How well do first-principles methods describe C20H14CdO10 (P-1)?

Volume: calculated: r2SCAN+rVV10 9.5 Å³/atom | expt.: 9.88 Å³/atom (110 K, diffraction)